PET-OMat-S (machine-learned potential) gives Ba$_3$STe$_2$ in P$\bar{3}$m1, No. 164 an elastic constant C$_{44}$ of 24.51 GPa, a Poisson's ratio ν$_H$ in the Hill approximation of 0.262, an isotropic aggregate V$_P$ of 3.404 km s⁻¹, a transverse wave speed c$_T$ in a polycrystalline solid of 1.933 km s⁻¹ and a Debye temperature derived from elastic moduli of 186.1 K.
HSE06 hybrid DFT gives HfZrTiN3 in P-3m1 a DOS within ~0.4 eV of E$_F$ of 0.296 states/eV per atom.
DFT (PBEsol) gives TaCuGa2 in P4/mmm a mean atomic volume of 14.4 Å3/atom.
r2SCAN meta-GGA gives Zr$_{10}$AgAu in C2/m, No. 12 (remark: without LO-TO splitting) a maximum zone-center phonon frequency (no LO-TO splitting) of 194 1/cm.
As measured, LiNi2P2 (I4/mmm) has a volume of 13.04 Å³/atom (diffraction). SOGGA11 predicts that LiNi$_2$P$_2$ in Fmmm, No. 69 has a mean atomic volume of 13.3 Å3/atom.
r2SCANh gives RbOsF$_6$ in R$\bar{3}$, No. 148 a maximum atom-resolved spin moment of 1.708 μB.
BLYP gives LaIrPt in P-6m2 (on the lattice of LaIrNi) a theoretical E$_g$ of 0.00 eV.
TM predicts that chalcopyrite-type CuPN$_2$ (+1.6% uniaxial strain parallel to [001]) has a strain energy per atom of 1.432 meV/atom and a uniaxial stress (tension positive) of 3.210 GPa.